Simulation summary

Crystal & Space group & System & Theory & Volume [Å³ per atom] & measured \\
\hline
Rb₂FeF₆ & I4/mmm & - & r2SCAN & 17.0 & - \\
Ca₂TlN & Cmcm & - & r2SCAN+rVV10 & 21.8 & - \\
KZnN & P63/mmc & - & r2SCAN+rVV10 & 16.2 & - \\
TlAuTe₄ & P2/c & - & r2SCAN+rVV10 & 34.0 & - \\
Cr7V5O24 & P1 & - & r2SCAN+U & 9.8 & - \\
VW₂RuP₄ & Pc & spin polarization neglected & r2SCAN & 13.9 & - \\
NaAgF2 & P63/mmc & - & r2SCAN & 13.2 & - \\
NiPt₃O₆ & Cmmm & - & r2SCAN+U & 11.2 & - \\
Cs₂CrO₄ & C2/m & - & r2SCAN & 21.6 & Cs2CrO4 (Pnma): volume 20.71 Å³/atom (diffraction) \\
Mn₅Rh₇Sb₂ & R3̄m & - & r2SCAN+rVV10 & 14.7 & - \\
HgZn₂WN₄ & Pmn2₁ & - & r2SCAN & 13.3 & - \\
BaFe2O4 & P-31m & - & PBE & 15.8 & BaFe2O4 (Cmc21): volume 15.47 Å³/atom (diffraction) \\
K2HgTe2 & Ibam & - & r2SCAN+rVV10 & 37.6 & - \\
Mn2Ni2Ga & I4mm & - & r2SCAN & 12.8 & - \\
Cs₂Mn₂O₃N & R3 & - & r2SCAN+rVV10 & 17.8 & - \\
KHCO3 & P21/c & - & PBE0 & 13.2 & volume 12.78 Å³/atom (diffraction) \\